Simulation summary

## HfCuSn in P63mc, -2% uniaxial strain along [1-100]
LDA results
calculated VBM–CBM gap: 0.00 eV

## CaLaPdAu in F-43m
r²SCAN results
electrical resistivity at 300 K: 24.3 micro-ohm cm

## PdSrP in I4$_1$md, uniaxial [100] strain of -0.5%
PBEsol+DMFT results
largest paramagnetic-state d-shell local moment at long times: 0.024 Bohr magnetons
max. d-shell μ$_{inst}$: 0.667 Bohr magnetons
mass enhancement m*/m: 1.017

## MgSr$_2$Se$_3$ in P$\bar{3}$m1, same cell size and shape as Sr$_2$MgS$_3$
AM05 results
calculated VBM–CBM gap: 1.82 eV

## MoMn$_3$ in Immm, -2.4% biaxial strain in (001), no Poisson relaxation
WC results
electronic DOS in a window of about ±0.2 eV centered on the Fermi energy: 1.371 states/eV per atom
mean Fermi velocity ⟨v$_F$⟩: 2.502 10⁵ m/s
degree of spin polarisation around E$_F$: 47.10 %
largest local magnetic moment (spin contribution): 1.401 Bohr magnetons

## fluorite-type yttrium dihydride
WC results
V/N: 11.3 Å^3/atom
measured: volume = 12.02 Å³/atom (diffraction)

## CsCdTlCl6 in P312, +0.75% biaxial strain in the (0001) plane
r²SCAN results
remark: without LO-TO splitting
top zone-centre optical mode: 246 cm^-1

## WLaBaNaO$_6$ in F$\bar{4}$3m
HSE06 results
calculated direct band gap: 3.955 eV

## BaAs2 in P21/m
MACE-MPA-0 (machine-learned potential) results
remark: doubtful: it relaxed to a cell whose proportions differ from the given one's by over 8%
lowest optical-branch frequency at the BZ center (negative for an imaginary mode): 37.80 cm^-1

## SrCa2Zn2 in Cmmm
HISS results
electronic DOS in a window of about ±0.2 eV centered on the Fermi energy: 0.626 states/eV per atom

## PdW$_4$Si$_5$ in P4/mmm
vdW-DF-C09 results
electronic DOS in a window of about ±0.2 eV centered on the Fermi energy: 0.686 states/eV per atom

## Cs2Cu2Cl2IBr in Amm2
r²SCAN results
V/N: 32.0 Å^3/atom